{"compound": "Pb2GeSe3", "space_group": "P3m1", "system": "P3m1 order with 33% unlike pairs", "method": "revPBE", "remark": "doubtful: it includes the strain energy of another functional's geometry", "configurational energy relative to the ordered P-3m1 structure containing 33% unlike pairs [meV atom⁻¹]": 0.182}
{"compound": "CdZn2Te3", "space_group": "P3m1", "system": "-1% uniaxial strain along [1-100]", "method": "GGA-PBE", "hole eff. mass (directional harmonic avg.) [mₑ]": 0.174, "energy difference ΔE with respect to the unstrained lattice [meV atom⁻¹]": 0.486, "stress along the uniaxial loading direction (positive for tension) [GPa]": -0.493}
{"compound": "Cs3Sr", "space_group": "Pm-3m", "method": "GGA-PBEsol", "C44 [GPa]": 2.92, "Poisson's ratio (Voigt–Reuss–Hill average)": 0.293}
{"compound": "ordered InSe0.75S0.25", "space_group": "P3m1", "method": "PBE+D3(BJ)", "m_e* [mₑ]": 0.09}
{"compound": "Sr2GaNbO6", "space_group": "Fm-3m", "method": "rSCAN", "remark": "doubtful", "m_e* [mₑ]": 1.27}
{"compound": "zinc-blende beryllium selenide", "method": "GGA-PBEsol", "polycrystalline shear modulus in the Voigt-Reuss-Hill approximation [GPa]": 53.67, "VRH Young's modulus [GPa]": 131.4, "C11 [GPa]": 130.9, "C12 [GPa]": 53.75, "C44 [GPa]": 66.96}
{"compound": "Ge2Sc2Te5", "space_group": "P-3m1", "method": "RPBE", "theoretical band gap [eV]": 0.57}
{"compound": "TaMo5N6", "space_group": "C2/m", "system": "-2.4% uniaxial strain along [010]", "method": "GGA-PBEsol", "N(E) within ~0.4 eV of E_F [states/eV per atom]": 0.429, "energy difference ΔE with respect to the unstrained lattice [meV atom⁻¹]": 9.192, "stress along the uniaxial loading direction (positive for tension) [GPa]": -12.60}
{"compound": "ordered CdS0.5Se0.5", "space_group": "Cm", "method": "r²SCAN", "lattice parameter along the a axis [Å]": 15.69, "lattice constant b [Å]": 4.255, "c [Å]": 10.12, "crystal density [g/cm^3]": 5.135, "average nearest-neighbour interatomic distance [Å]": 2.584, "conventional-cell β [°]": 105.3}
{"compound": "Bi4PO4I", "space_group": "C2/m", "system": "+1.5% biaxial strain in the (001) plane, other dimensions held", "method": "GGA-PBEsol", "average nearest-neighbour interatomic distance [Å]": 2.432, "minimum first-shell coordination distance d_min of O [Å]": 2.213, "d_max from O to its first coordination shell [Å]": 2.442}
{"compound": "Nb2TiWO8", "space_group": "Cm", "system": "+0.75% uniaxial strain along [001]", "method": "r²SCAN", "mean atomic volume [A^3/atom]": 12.7}
{"compound": "Cd4InGaO6", "space_group": "P2/m", "method": "GGA-PBEsol", "remark": "doubtful", "crystal density [g/cm^3]": 7.773, "lattice parameter along the a axis [Å]": 5.647, "lattice constant b [Å]": 3.221, "c [Å]": 8.577, "conventional-cell β [°]": 91.00}
{"compound": "Tl2Ti3VO9", "space_group": "C2/m", "method": "PBE+U", "largest atomic spin magnetic moment [Bohr magnetons]": 1.030}
{"compound": "ZrTa5C6", "space_group": "P2/m", "method": "GGA-PBEsol", "mean atomic volume [A^3/atom]": 11.2}
{"compound": "α-magnesium dichloride", "method": "MACE-MPA-0+D3(BJ) (machine-learned potential)", "remark": "without LO-TO splitting", "highest Γ-point phonon frequency [cm^-1]": 325}
{"compound": "PdNiAuZn", "space_group": "F-43m", "method": "GGA-PBE", "average v_F [10⁵ m/s]": 4.999}
{"compound": "InTaC2", "space_group": "P63mc", "method": "GGA-PBEsol", "hole eff. mass (directional harmonic avg.) [mₑ]": 1.343}
{"compound": "HfZrNb2O8", "space_group": "Pm", "system": "-0.75% uniaxial strain along [001]", "method": "MACE-MPA-0 (machine-learned potential)", "mean atomic volume [A^3/atom]": 11.4}
{"compound": "zinc hexafluorozirconate", "space_group": "Fm-3m", "method": "GGA-PBE", "Poisson's ratio (Voigt–Reuss–Hill average)": 0.336, "longitudinal sound speed in the polycrystalline material [km s⁻¹]": 5.953, "polycrystalline shear wave velocity [km s⁻¹]": 2.960, "Debye characteristic temperature from elastic data [K]": 385.2}
{"compound": "tetragonal BaTiO3", "space_group": "P4mm", "method": "GGA-PBEsol", "mean atomic volume [A^3/atom]": 12.8, "experimental value": "volume 12.81 Å³/atom (298 K, diffraction)"}
{"compound": "lithium aluminum oxide", "space_group": "R-3m", "method": "MACE-MPA-0 (machine-learned potential)", "mean atomic volume [A^3/atom]": 10.0, "experimental value": "LiAlO2 (P41212): volume 10.43 Å³/atom (345 K, diffraction)"}
{"compound": "GaZn2", "space_group": "I4/mmm", "method": "GGA-PBEsol", "remark": "doubtful: the k-mesh, or the interpolation on it, may be too coarse", "N(E) within ~0.2 eV of E_F [states/eV per atom]": 0.262}
{"compound": "fluorite-type scandium dihydride", "system": "+1% biaxial strain in the (001) plane", "method": "PET-OMAD-S (machine-learned potential)", "remark": "without LO-TO splitting", "highest Γ-point phonon frequency [cm^-1]": 1178}
{"compound": "Ba4GeSeTe4", "space_group": "R3m", "method": "GGA-PBE", "hole eff. mass (directional harmonic avg.) [mₑ]": 0.514}
{"compound": "KNaTiO3", "space_group": "C2/c", "system": "+3% uniaxial strain along [010]", "method": "GGA-PBEsol", "remark": "doubtful", "hole eff. mass (directional harmonic avg.) [mₑ]": 2.342}
{"compound": "nickel chromite", "space_group": "Fd-3m", "system": "+3% biaxial strain in the (001) plane", "method": "rigid-ion Morse (force field)", "mean atomic volume [A^3/atom]": 10.7, "experimental value": "unstrained NiCr2O4 (Fd-3m): volume 10.24 Å³/atom (302 K, diffraction)"}
{"compound": "Rb2PbCuBr6", "space_group": "Fm-3m", "method": "PET-OMat-S (machine-learned potential)", "mean atomic volume [A^3/atom]": 34.0}
{"compound": "Ti3SiO8", "space_group": "C2/m", "system": "+2% biaxial strain in the (001) plane", "method": "HSEsol", "theoretical smallest direct gap [eV]": 2.806}
{"compound": "SnCuO2", "space_group": "Cm", "method": "LDA", "N(E) within ~0.2 eV of E_F [states/eV per atom]": 0.313}
{"compound": "ordered TiSi0.5Ge0.5", "space_group": "C2/m", "method": "GGA-PBE", "N(E) within ~0.2 eV of E_F [states/eV per atom]": 0.587, "average v_F [10⁵ m/s]": 3.711}
{"compound": "Ir4Cd", "space_group": "R-3m", "method": "LAK", "N(E) within ~0.2 eV of E_F [states/eV per atom]": 0.857}
{"compound": "Mg6ZnO7", "space_group": "R-3m", "system": "+1% uniaxial strain along [11-20]", "method": "HSE06+D4", "theoretical band gap [eV]": 5.34}